triclinic Pb5Sn3O12 (P1), (001) plane strained biaxially by +1% by r²SCAN (remark: doubtful) -> static dielectric constant 24.6
tetragonal RhMo2Nb2Ta (I4mm) by LDA -> density of states within about 0.4 eV of the Fermi level 0.724 states/eV per atom
Sn3PbS3Se (Pmmm) by r²SCAN -> volume 25.6 Å³/atom
triclinic MoNbW8 (P-1) by PET-OMat-S (machine-learned potential) -> bulk modulus 276 GPa
orthorhombic AuS2I (C2221) by PBEsol (remark: doubtful: it includes the strain energy of another functional's geometry) -> formation energy -0.09 eV/atom
tetragonal CoFeNb10 (I4/mmm) by HSEsol -> volume 16.6 Å³/atom
cubic PdIrSi (F-43m) by r²SCAN -> volume 14.8 Å³/atom
monoclinic ordered K0.5Na0.5GeH3 (Pm) by SG4 -> bulk modulus 13 GPa
hexagonal TiSe (P63/mmc), +0.5% [0001] uniaxial strain by PBEsol -> lattice constant a 3.352 Å, lattice constant c 6.794 Å, density 6.372 g/cm³, mean distance to the nearest neighbour 2.575 Å, shortest distance from Se to its first shell of neighbours 2.575 Å, longest distance from Se to its first shell of neighbours 2.575 Å [expt.: unstrained TiSe (NiAs type, P63/mmc): a = 3.566, c = 6.232 Å]
tetragonal Co2YP2 (I4/mmm) by PET-OMat-S (machine-learned potential) -> elastic constant C44 108.3 GPa, Poisson's ratio (Hill average) 0.238, longitudinal speed of sound in a polycrystal 6.582 km/s, transverse speed of sound in a polycrystal 3.860 km/s, elastic Debye temperature 530.8 K
beta-Ni4Mo by LDA -> density of states within about 0.2 eV of the Fermi level 0.990 states/eV per atom
tetragonal ordered Mg0.4Hg0.2Zn0.4Se (I-4m2), under 0.5 GPa by r²SCAN -> static dielectric constant 10.6
orthorhombic Pt2Ta (Immm), under 12 GPa by r²SCAN -> volume 15.2 Å³/atom [expt.: Pt2Ta (Cmcm) at ambient pressure: volume 15.90 Å³/atom (diffraction)]
tetragonal RhLaSiN (P4/nmm) by r²SCAN -> density of states within about 0.2 eV of the Fermi level 0.329 states/eV per atom
stannite-type CdCu2GeTe4 by LDA (remark: doubtful: it includes the strain energy of another functional's geometry) -> formation energy -0.09 eV/atom
tetragonal Ni2NbSi2 (I4/mmm) by PET-OMat-S (machine-learned potential) -> volume 13.0 Å³/atom
tetragonal CuRh2Mg3 (P4/mmm) by PET-OMAD-S (machine-learned potential) (remark: without LO-TO splitting) -> highest zone-center phonon 334 cm-1
hexagonal InPt3Sb (P-6m2) by r²SCAN -> volume 19.2 Å³/atom
monoclinic ordered Sb2Te1.25S1.75 (Pm) by r2SCAN+D3(BJ) -> electron effective mass 0.28 m_e
orthorhombic ordered GaAs0.5Sb0.5 (Pmn21) by r²SCAN -> lattice constant a 4.179 Å, lattice constant b 8.364 Å, lattice constant c 5.874 Å, density 5.438 g/cm³, mean distance to the nearest neighbour 2.499 Å
zinc-blende AlAs, (111) plane strained biaxially by -0.5% by DD-r2SCANH -> computed smallest direct gap 3.182 eV [expt.: unstrained AlAs (F-43m): smallest direct gap 3.1 eV]
trigonal Sn2AuAg2 (P3m1), keeping the Pd2AuSn2 lattice by r2SCAN+SOC -> density of states within about 0.2 eV of the Fermi level 0.309 states/eV per atom
tetragonal GeO2, +5.4% shear deformation between [001] and [100] by PBEsol -> energy relative to the unstrained cell 12.12 meV/atom, shear stress 7.593 GPa
Lu3N2 (R-3m) by LDA -> density of states within about 0.2 eV of the Fermi level 0.550 states/eV per atom